DFT results

Q: What does optB88-vdW give for tetragonal Ge₃N₄ in I4₁/amd, tetragonal?
A: The calculated widest gap near the Fermi level is 2.160 eV and the calculated gap between filled and empty levels is 2.160 eV.

Q: What does HSE06+D3(BJ) give for monoclinic Hf₂S₃Se in P2₁/m, monoclinic?
A: The calculated widest gap near the Fermi level is 1.597 eV and the calculated gap between filled and empty levels is 1.597 eV.

Task: estimate the HSE06 result for copper substituting for silicon (Cu_Si) (site 5 of 8) in 24R-SiC in R3m, rhombohedral (3.12% Cu) (remark: doubtful: the run may have ended in a false, metastable or unconverged electronic or spin state).
Answer: calculated widest gap near the Fermi level 1.230 eV, calculated gap between filled and empty levels 0.000 eV, net spin moment of the cell 0.500 μB and largest spin moment on one atom 0.129 μB
Experiment gives undoped SiC (24-layer polytype, R3m) a band gap of 2.73 eV (the lowest indirect exciton gap, at an unstated temperature).

Task: estimate the r2SCAN result for rubidium substituting for strontium (Rb_Sr) in tetragonal Sr₂CrTaO₆ in I4/m, tetragonal (1 in 8) (remark: not the ground state).
Answer: calculated widest gap near the Fermi level 1.866 eV and calculated gap between filled and empty levels 0.000 eV

Task: estimate the HSE06 result for a neutral sulfur self-interstitial (Sᵢ) in orthorhombic Mg₂OS in Pmmn, orthorhombic (32-atom cell).
Answer: calculated widest gap near the Fermi level 4.093 eV and calculated gap between filled and empty levels 4.093 eV

Task: estimate the PBEsol result for a neutral missing barium atom (v_Ba) in monoclinic Ba₂CuSi₂O₇ in C2/c, monoclinic (24-atom cell).
Answer: calculated widest gap near the Fermi level 3.547 eV and calculated gap between filled and empty levels 0.217 eV

Task: estimate the DD-RSH-CAM result for Se substituting for O (site 1 of 2) in hexagonal BaTiO3 in P63/mmc (1 in 18).
Answer: calculated widest gap near the Fermi level 2.324 eV and calculated gap between filled and empty levels 2.324 eV
Experiment gives undoped BaTiO3 (perovskite, P4mm) a band gap of 3.3 eV (approximate).

Task: estimate the PBEsol result for a neutral O vacancy (next to 2 Ta) in K4Ta3BiO12 in Im-3m (40-atom cell) (remark: doubtful: the cell's symmetry or starting geometry may have kept it from a lower structure).
Answer: calculated widest gap near the Fermi level 1.099 eV and calculated gap between filled and empty levels 0.000 eV

Q: What does r2SCAN+D3(BJ)-ATM give for akimotoite (MgSiO₃) in R-3, rhombohedral?
A: The calculated widest gap near the Fermi level is 7.144 eV and the calculated gap between filled and empty levels is 7.144 eV.
Experiment gives MgSiO3 (enstatite, Pbca) a band gap of 8.8 eV (300 K, normal-incidence specular reflectance).

Task: estimate the HSE06 result for zircon-type ZrSiO₄.
Answer: calculated widest gap near the Fermi level 6.469 eV and calculated gap between filled and empty levels 6.469 eV
When it is measured, the band gap is 6.5 eV (body-centred tetragonal, approximate).

Q: What does PBEsol give for a neutral missing sulfur atom (v_S) in tetragonal Ga₂S₂Se in I4₁md, tetragonal (40-atom cell)?
A: The calculated widest gap near the Fermi level is 1.871 eV and the calculated gap between filled and empty levels is 1.871 eV.

Q: What does LDA give for orthorhombic K₇TaAs₄ in Pmn2₁, orthorhombic?
A: The calculated widest gap near the Fermi level is 0.942 eV and the calculated gap between filled and empty levels is 0.942 eV.
Experiment gives it a band gap of 1.8 eV.

Task: estimate the DD-PBE0 result for RbInMo2O8 in P-3m1.
Answer: calculated widest gap near the Fermi level 7.406 eV and calculated gap between filled and empty levels 7.406 eV

Q: What does LC-ωPBE give for rhombohedral In₄GaN₅ in R3m, rhombohedral?
A: The calculated widest gap near the Fermi level is 6.067 eV and the calculated gap between filled and empty levels is 6.067 eV.
When Ga0.2In0.8N (alloy, P63mc) is measured, the band gap is 0.98 eV (film, 10 K, photoluminescence).

Q: What does r2SCAN give for iodine substituting for sulfur (I_S) in stannite-type Ag₂ZnSnS₄ (1 in 16)?
A: The calculated widest gap near the Fermi level is 0.364 eV and the calculated gap between filled and empty levels is 0.000 eV.

Q: What does mBEEF give for S substituting for Se (site 3 of 5) in InGa7Te3Se5 in P3m1 (1 in 15)?
A: The calculated widest gap near the Fermi level is 0.831 eV and the calculated gap between filled and empty levels is 0.831 eV.